DFT results

crystal  space group  system  method  remark  result  experimental value
Cu5Pt  P-3m1, no. 164  -  DFT-PBEsol  -  lattice constant a 2.607 Å; c 12.45 Å; ρ 11.63 g/cm³; mean NN distance 2.522 Å  -
cadmium(II) chloride  R-3m, no. 166  -  RPBE+D3  -  volume 26.2 Å3/atom  volume 24.94 Å³/atom (diffraction)
NiInSrO4  Pnma, no. 62  -  DFT-r2SCAN  -  magnetic moment 0.00 Bohr magnetons per atom  -
SnHfZn2O6  R3, no. 146  (11-20) plane strained biaxially by +1.2%  DFT-PBEsol  -  εzz (z normal to the (11-20) plane) -1.049 %  -
WMo2NbSe8  Pmm2, no. 25  (010) plane strained biaxially by +0.75%  rVV10  -  near-Fermi-level density of states (DOS, window half-width ≈ 0.4 eV) 0.364 states/eV per atom; total energy per atom referenced to zero strain 1.457 meV per atom; mean in-plane stress (negative in compression) 1.381 GPa  -
MnNbBr6  P-31m  -  DFT (LDA)  -  calculated bandgap 0.00 eV  -
SbB3P4  R3m, no. 160  3 GPa  PET-OMat-S (machine-learned potential)  -  volume 14.4 Å3/atom  -
Sr2ZrNbO6  P4/mmm  -  SCAN  doubtful: it includes the strain energy of another functional's geometry  formation energy -3.32 eV atom⁻¹  -
orthorhombic chromium monoboride  -  uniaxial strain ∥ [010]: -2%  r2SCAN+rVV10  -  volume 8.1 Å3/atom  unstrained CrB (Cmcm): volume 8.50 Å³/atom (diffraction)
ordered Sn0.5Ge0.25Si0.25  Pmm2, no. 25  (001) plane strained biaxially by -1%  DFT (LDA)  doubtful  near-Fermi-level density of states (DOS, window half-width ≈ 0.2 eV) 0.067 states/eV per atom  -
ordered WNbSe3.5Te0.5  Pm, no. 6  -  SCAN  doubtful: it includes the strain energy of another functional's geometry  formation energy -0.64 eV atom⁻¹  -
CSi9  Imm2, no. 44  -  GFN1-xTB (tight binding)  doubtful: so small a gap may close between the k-points  calculated bandgap 0.08 eV  -
W2ReO9  P-3m1, no. 164  -  DFT-PBE  -  volume 13.9 Å3/atom  -
MoSiC2  P3m1, no. 156  12 GPa  DFT-r2SCAN  -  volume 11.0 Å3/atom  -
W5TaN6  Pm, no. 6  (001) plane strained biaxially by -0.8%  DFT-PBE  -  near-Fermi-level density of states (DOS, window half-width ≈ 0.4 eV) 0.469 states/eV per atom; total energy per atom referenced to zero strain 2.452 meV per atom; mean in-plane stress (negative in compression) -4.548 GPa  -
KZnErH6  P3m1  -  DFT-PBEsol  not the ground state; doubtful  c 4.029 Å  -
VMoTe4  P-6m2, no. 187  -  DFT-r2SCAN  -  largest atomic spin magnetic moment 1.164 μB  -
ordered Mg0.5Zn0.5O  Cm, no. 8  uniaxial strain ∥ [100]: -1.5%  rigid-ion Morse (force field)  -  volume 11.8 Å3/atom  -
MgGaInO4  R3m, no. 160  (0001) plane strained biaxially by +1.5%  DFT-PBEsol  -  εzz (z normal to the (0001) plane) -1.379 %  -
ScGe2SbTe5  P3m1, no. 156  (0001) plane strained biaxially by +1.2%  DFT (LDA)  doubtful: the gap is so narrow that the bands may be inverted  electron effective mass m* 0.19 mₑ  -
Zn4S3Te  P3m1  -  MACE-MPA-0 (machine-learned potential)  without LO-TO splitting  highest phonon wavenumber at q = 0 (without LO–TO splitting) 303 cm⁻¹  -
ordered CdS0.75Se0.25  Cm, no. 8  4 GPa  DFT-PBE  -  lattice constant a 15.33 Å; length of lattice vector b 4.152 Å; c 7.186 Å; ρ 5.135 g/cm³; mean NN distance 2.527 Å; shortest bond length from Se to its first coordination sphere 2.598 Å  -
Sc2Ge2Te5  P-3m1, no. 164  4 GPa  rev-vdW-DF2  doubtful  directional harmonic mean hole mass ⟨1/mh*⟩⁻¹ 0.327 mₑ  -
ordered Cd0.5Hg0.5Se  Pmn2_1, no. 31  -  PET-MAD-S 1.6 (machine-learned potential)  -  shear modulus (VRH average) 14.04 GPa; VRH-averaged elastic modulus E 38.30 GPa; Hill-averaged Poisson ratio 0.364; isotropic aggregate VP 3.142 km s⁻¹; aggregate shear-wave velocity VS 1.451 km s⁻¹; elastic Debye temperature θD 157.8 K  -
face-centered cubic potassium metal  -  -  SCAN  doubtful: it includes the strain energy of another functional's geometry  ΔE vs. BCC -2.58 meV per atom  -
ordered In0.75Al0.125Ga0.125S  Amm2, no. 38  (010) plane strained biaxially by +1.2%  HSE06@PBE  -  calculated lowest direct bandgap 1.441 eV  -
ordered MoS1.5Se0.5  P-3m1, no. 164  (0001) plane strained biaxially by +2%  GFN1-xTB (tight binding)  doubtful: it relaxed to a cell whose proportions differ from the given one's by over 8%  volume 19.1 Å3/atom  -
LiRhAl2  Fm-3m  on the lattice of LiRhGa2  DFT (LDA)  -  calculated bandgap 0.00 eV  -
Nb5TaP6  Imm2, no. 44  (010) plane strained biaxially by -2.4%  DFT (LDA)  -  near-Fermi-level density of states (DOS, window half-width ≈ 0.4 eV) 0.243 states/eV per atom  -
ordered ZnS0.5Se0.5  R3m, no. 160  1 GPa  HSE06@PBE  -  calculated bandgap 2.66 eV  -
RhCuAl4  P4/mmm  -  DFT-PBEsol  -  formation energy -0.35 eV atom⁻¹  -
ZrHf2CN2  C2/m, no. 12  ordered, space group C2/m  PW91  -  near-Fermi-level density of states (DOS, window half-width ≈ 0.4 eV) 0.261 states/eV per atom  -